DFT results

When CsRbI2 (P-3m1) is calculated with MACE-MPA-0 (machine-learned potential), the volume is 56.5 Å³/atom.

We ran PBE+D3(BJ) on trigonal InAl5N3As3 (P3m1) and found that its volume is 16.3 Å³/atom.

When trigonal InGaN2 (P3m1) (under biaxial strain of +1.5% in the (11-20) plane) is calculated with GFN1-xTB (tight binding), the volume is 15.2 Å³/atom.

When WO2 (P21/c) is measured, the volume is 11.09 Å³/atom (diffraction). We ran LDA on rutile-type WO2 and found that its volume is 10.8 Å³/atom.

When trigonal PdCuAl2 (P-3m1) is calculated with PET-OMAD-S (machine-learned potential), the volume is 15.7 Å³/atom.

As measured, TiO2 (P42/mnm) at ambient pressure has a volume of 10.41 Å³/atom (diffraction). When tetragonal TiO2 (P4_2/nmc) (at a pressure of 16 GPa) is calculated with PBEsol, the volume is 8.9 Å³/atom.

In experiments on GaP (F-43m), the volume is 20.24 Å³/atom (diffraction). When zinc blende GaP is calculated with PET-OMat-S (machine-learned potential), the volume is 20.9 Å³/atom.

When orthorhombic W2ReO9 (Cmmm) is calculated with PBEsol, the volume is 15.0 Å³/atom.

Experimentally, unstrained GaN (P63mc) has a volume of 11.52 Å³/atom (diffraction). When hexagonal GaN (under biaxial strain of +0.75% in the (0001) plane) is calculated with PBE, the volume is 11.9 Å³/atom.

When monoclinic InAlO3 (C2/m) is calculated with PBE, the volume is 11.3 Å³/atom.

We ran PET-MAD-S 1.6 (machine-learned potential) on orthorhombic GeSiO4 (Cmmm) and found that its volume is 8.5 Å³/atom.

We ran r2SCAN+rVV10 on trigonal Ga5InN6 (P3m1) and found that its volume is 12.0 Å³/atom.